Simulation summary

* ordered In0.5Al0.5Sb (P-4m2): r²SCAN atomic volume 32 Å³/atom
* Sn3Ge3Si6N16 (P1), -1.5% (010) biaxial strain: r²SCAN atomic volume 12 Å³/atom
* BaCaTi2O6 (Fm-3m): MACE-MPA-0 (machine-learned potential) atomic volume 12 Å³/atom
* ordered Sn0.125Ge0.25Si0.625 (P3m1), under 6 GPa: r²SCAN atomic volume 21 Å³/atom
* low quartz (SiO2), ε_[0001] = -3.6%, uniaxial: BKS (force field) atomic volume 12 Å³/atom; vs measured: unstrained SiO2 (P3221): volume 13.03 Å³/atom (diffraction)
* Mg7Li (P-6m2), -1% biaxial strain in the (0001) plane: PET-MAD-S 1.6 (machine-learned potential) atomic volume 22 Å³/atom
* t-HfO2: PBEsol atomic volume 11 Å³/atom; vs measured: HfO2 (P21/c): volume 11.53 Å³/atom (diffraction)
* ordered Sn0.125Si0.375Ge0.5 (R3m), -1.5% (0001) biaxial strain: PBE atomic volume 23 Å³/atom